Computed values

Task: estimate the r2SCAN+rVV10 result for ordered Nb₀.₅Ta₀.₅Al₃ (space group C2/m) ((001) biaxial strain, ε = +2%).
Answer: N(E) within ~0.2 eV of EF 0.129 states/eV per atom

Q: What does r²SCAN give for BaFe₂F₈ (space group I422)?
A: The magnetic moment per atom is 0.00 Bohr magnetons per atom.

Q: What does PBEsol give for 4H-Si (space group P6₃/mmc) ((112̄0) biaxial strain, ε = +2%)?
A: The cell volume per atom is 20.7 Å^3/atom.
As measured, unstrained Si (Fd-3m) has a volume of 20.02 Å³/atom (diffraction).

Task: estimate the r²SCAN result for FeCoPtNi (space group Pm) (-0.75% strain applied along the [100] axis).
Answer: magnetic moment per atom 1.46 Bohr magnetons per atom
As measured, unstrained Fe0.25Co0.25Ni0.25Pt0.25 (alloy, Fm-3m) has a saturation moment per atom of 1.456 μB (50 K, isothermal magnetization curve).

Q: What does PBEsol give for GaAl₂As₃ (space group P3m1) (-1.6% strain applied along the [11̄00] axis)?
A: The lattice parameter a is 3.971 Å, the lattice constant c is 9.854 Å, the ρ is 4.254 g cm⁻³, the average nearest-neighbor distance is 2.442 Å, the shortest As nearest-neighbour distance is 2.442 Å and the maximum distance from As to its first-shell neighbors is 2.462 Å.

Task: estimate the PBE result for ordered Hf₀.₅Ti₀.₅Ge (space group Pmma) ((001) biaxial strain, ε = -0.75%).
Answer: N(E) within ~0.2 eV of EF 0.488 states/eV per atom, strain energy 1.828 meV per atom and average in-plane normal stress (+ tensile, − compressive) -2.068 GPa

Task: estimate the HSE06@PBE result for Cs₂LiIrC₆N₆ (space group Fm3̄m) ((001) biaxial strain, ε = +3.6%).
Answer: calculated energy band gap 6.50 eV

Q: What does PBEsol give for Sr2OBr2 (space group Cmmm) (on the lattice of Sr2OCl2)?
A: The directionally averaged hole effective mass (harmonic mean) is 1.211 m_e.

Q: What does PBEsol give for Fe2O3 (space group R-3c) (-4.5% biaxial strain in the (0001) plane)?
A: The N(E) within ~0.2 eV of EF is 0.718 states/eV per atom, the spin polarization ratio near the Fermi energy is -96.70 %, the largest on-site spin moment is 0.935 Bohr magnetons and the average in-plane normal stress (+ tensile, − compressive) is -15.96 GPa.
Measurements on unstrained Fe2O3 (α, R-3c) find an ordered moment of 4.9 μB (for Fe, 4.2 K).

Task: estimate the PBE result for a freestanding sheet of SnMoSe₄.
Answer: N(E) within ~0.2 eV of EF 0.349 states/eV per atom

Task: estimate the PBEsol result for M'-LuTaO₄ (space group P2/c) (+1% strain applied along the [010] axis).
Answer: cell volume per atom 11.9 Å^3/atom
Experimentally, unstrained LuTaO4 (P2/c) has a volume of 11.92 Å³/atom (diffraction).

Task: estimate the PBE result for Nd₇Ni₅In₆Ge₃ (space group P6̄).
Answer: lattice parameter a 11.44 Å and lattice constant c 4.146 Å

Task: estimate the r²SCAN result for BiAlPAs (space group Pmm2) (remark: doubtful).
Answer: N(E) within ~0.2 eV of EF 0.136 states/eV per atom

Task: estimate the HSE06@PBE result for BaCl₂ (space group P6̄2m) (-1% strain applied along the [112̄0] axis).
Answer: calculated smallest direct gap 5.842 eV

Q: What does PBEsol give for a sheet of GaSBr (-0.5% biaxial strain in its plane)?
A: The softest optical mode frequency at q = 0 (negative if unstable) is 51.92 cm-1.

Q: What does LDA give for Ag2PdSn (space group P3m1) (remark: doubtful)?
A: The mean Fermi speed is 8.170 10⁵ m/s.

Q: What does PBE give for Hg4GeS6 (space group Cc) (-1.5% biaxial strain in the (001) plane)?
A: The cell volume per atom is 24.9 Å^3/atom.

Q: What does PBE give for SnGeHf2O8 (space group Cmm2) (at 4 GPa)?
A: The lattice parameter a is 6.682 Å, the lattice constant b is 6.694 Å, the lattice constant c is 6.316 Å, the ρ is 7.950 g cm⁻³, the average nearest-neighbor distance is 1.990 Å and the shortest Ge nearest-neighbour distance is 1.933 Å.

Q: What does r²SCAN give for ordered CdSn₀.₅Ge₀.₅As₂ (space group P1)?
A: The N(E) within ~0.4 eV of EF is 0.143 states/eV per atom and the configurational energy (I4̄ ordering taken as zero) is 60.01 meV per atom.

Task: estimate the PBEsol result for Ga3AlP3As (space group Cm) (-1.5% uniaxial strain along [010]).
Answer: lattice parameter a 12.92 Å, lattice constant b 3.832 Å, lattice constant c 6.765 Å, ρ 4.065 g cm⁻³, average nearest-neighbor distance 2.361 Å and shortest Ga nearest-neighbour distance 2.345 Å

Task: estimate the optB88-vdW result for WN (space group P6₃/mmc).
Answer: ΔEf -0.39 eV/atom
Measurements on WN (phase not stated) find a formation enthalpy of -24 kJ/mol.

Task: estimate the HSEsol result for ordered CuGa₀.₅Al₀.₅O₂ (space group P3̄m1) ((0001) biaxial strain, ε = +2%).
Answer: calculated smallest direct gap 3.939 eV

Task: estimate the LDA result for CsPbBr₂Cl (space group P4/mmm) ((110) biaxial strain, ε = +2%).
Answer: softest optical mode frequency at q = 0 (negative if unstable) -36.04 cm-1

Task: estimate the rev-vdW-DF2 result for PbCdSSe (space group R3m) ((0001) biaxial strain, ε = +1.5%).
Answer: directionally averaged hole effective mass (harmonic mean) 0.544 m_e, strain energy 3.007 meV per atom and average in-plane normal stress (+ tensile, − compressive) 1.392 GPa

Task: estimate the PBE+D3(BJ) result for MoOS (space group P4/nmm).
Answer: ΔEf -0.90 eV/atom

Task: estimate the LDA result for stannite Cu₂ZnGeSe₄ (space group I4̄2m) (+3% biaxial (001) strain at constant perpendicular cell length).
Answer: strain energy 17.55 meV per atom and average in-plane normal stress (+ tensile, − compressive) 4.305 GPa

Task: estimate the GLLB-SC result for GeSiN2O (space group P21) (+2.4% biaxial strain in the (001) plane) (remark: doubtful).
Answer: directionally averaged hole effective mass (harmonic mean) 6.105 m_e

Q: What does PBEsol give for IrAu₃N (space group Pm3̄m) (at the lattice parameters of IrCu₃N)?
A: The calculated energy band gap is 0.00 eV.

Q: What does PET-MAD-S 1.6 (machine-learned potential) give for ordered InP₀.₅As₀.₅ (space group Pca2₁)?
A: The GH is 32.39 GPa, the Young's modulus E in the Hill approximation is 82.16 GPa, the Voigt-Reuss-Hill Poisson ratio ν_VRH is 0.268, the HV (empirical estimate) is 4.890 GPa, the polycrystalline P-wave velocity is 4.274 km s⁻¹ and the transverse sound velocity vt of the polycrystalline aggregate is 2.405 km s⁻¹.

Task: estimate the rev-vdW-DF2 result for ordered Ge₀.₂₅Sn₀.₇₅O (space group Cm) (2 GPa).
Answer: cell volume per atom 16.2 Å^3/atom

Task: estimate the r2SCAN+rVV10 result for MgSnGe₂O₄ (space group I4mm).
Answer: calculated smallest direct gap 1.653 eV

Task: estimate the PBEsol result for RuNi (space group P4/mmm) (ε = +3% along [100], all other strain components zero).
Answer: average nearest-neighbor distance 2.562 Å, shortest Ni nearest-neighbour distance 2.562 Å and maximum distance from Ni to its first-shell neighbors 2.639 Å